Computed values

When a (001) slab of orthorhombic NiAl in #59 (film 5.1 angstroms in thickness) is calculated with PW91, the work function is 3.86 eV. As measured, NiAl (CsCl structure (B2), Pm-3m) has a work function of 4.81 eV ((110) face, photoemission low-energy cutoff). When a (110) slab of cubic NbNiSi in #216 (film 10.0 angstroms in thickness) is calculated with PBEsol, the work function is 4.61 eV. We ran r2SCAN on a (10-10) slab of hexagonal Pd2Si (film 16.8 angstroms in thickness) and found that its work function is 4.72 eV. Experiment gives Pd2Si (P-62m) a work function of 5.1 eV. We ran PBE+D3(BJ) on a sheet of rhombohedral BVCGe in #160 (1L) (remark: doubtful) and found that its work function is 6.08 eV. When a (10-10) slab of trigonal TiTaN2 in #164 (film 5.1 angstroms in thickness) is calculated with PBE, the work function is 4.11 eV. We ran r2SCAN on a (001) slab of anti-rutile Ti2N (film 7.6 angstroms in thickness) and found that its work function is 3.13 eV. When a (101) slab of CuAl2-type Zr2Ni (film 10.2 angstroms in thickness) is calculated with r2SCAN, the work function is 3.53 eV. We ran PBE on a (010) slab of orthorhombic TiRuO4 in #65 (film 6.7 angstroms in thickness) and found that its work function is 5.77 eV. When a sheet of monoclinic ZrTiSe4 in #10 (2 layers thick) is calculated with LDA (remark: doubtful), the work function is 5.60 eV. We ran PBEsol on a (110) slab of orthorhombic WMoSi4 in #67 (film 7.8 angstroms in thickness) and found that its work function is 4.87 eV. When a (11-20) slab of hexagonal VNbC2 in #187 (film 8.8 angstroms in thickness) is calculated with r2SCAN, the work function is 3.64 eV. We ran revPBE on a (111) slab of cubic AuSn2 in #225 (film 15.4 angstroms in thickness) and found that its work function is 3.86 eV. When a sheet of rhombohedral Mo3Se4 in #166 (2 layers thick) is calculated with optB88-vdW, the work function is 5.04 eV. When a (100) slab of orthorhombic PtSi in #62 (film 5.6 angstroms in thickness) is calculated with PBEsol, the work function is 5.15 eV. When PtSi (Pnma) is measured, the work function is 5.4 eV (approximate mid-value of reported values). We ran PBEsol on the (110) surface of MnCoPtNi in Pmm2 (8.5 Å film) and found that its work function is 5.01 eV. When the (11-20) surface of WAlN2 in P3m1 (7.4 Å film) is calculated with PBEsol, the work function is 3.68 eV.